First-principles data

r2SCAN meta-GGA run on Ag1 Bi1 Sr1 (P63/mmc, no. 194) finished: mean atomic volume = 30 A^3/atom [lab value: volume 29.10 Å³/atom (diffraction)]
r2SCAN meta-GGA run on Mo3 Nb2 O14 (Cm, no. 8) finished: magnetization M = 0.0 μB/atom
r2SCAN meta-GGA run on SrCaHf2O6 (P21/m) finished: mean atomic volume = 13 A^3/atom
r2SCAN+U run on O3 Rb2 V1 (P21/m, no. 11) finished: calculated density = 4.21 g/cm^3, ΔE vs. competing phases = 92 meV atom⁻¹
r2SCAN meta-GGA run on NaLuO2 (P4/mmm) finished: mean atomic volume = 12 A^3/atom
vdW-DF-cx run on Br4 F1 Nb1 (I-4, no. 82) finished: magnetization M = 0.0 μB/atom
r2SCAN+U+rVV10 run on ilmenite-type NiMnO3 (R-3) finished: formation energy = -1.7 eV per atom
HSE06 hybrid DFT run on Ba2ThTiO6 (Fm-3m) finished: mean atomic volume = 15 A^3/atom
r2SCAN meta-GGA run on La3SmO6 (P3m1) finished: mean atomic volume = 16 A^3/atom
r2SCAN meta-GGA run on RbFe(SO4)2 (P-3) finished: formation energy = -1.7 eV per atom
r2SCAN meta-GGA run on Al4 Be1 Mn3 Ni8 (P4/mmm, no. 123) finished: formation energy = -0.5 eV per atom
r2SCAN+rVV10 run on Co2TiSi (Fm-3m) finished: formation energy = -0.7 eV per atom [lab value: formation enthalpy -245.6 kJ/mol (powder, 298 K, high-temperature direct synthesis calorimetry)]
r2SCAN meta-GGA run on As1 La1 Te1 (Pnma, no. 62) finished: modulus of elasticity in shear = 37 GPa, Young's modulus (Y) = 92 GPa
HSE06 hybrid DFT run on Ni2 O6 U1 (P312, no. 149) finished: calculated energy band gap = 1.3 eV
r2SCAN meta-GGA run on LaMnFeS4 (I222) finished: mean atomic volume = 22 A^3/atom
r2SCAN+D4 run on Cl2 Gd1 (R3m, no. 160) finished: calculated minimum direct band gap = 1.43 eV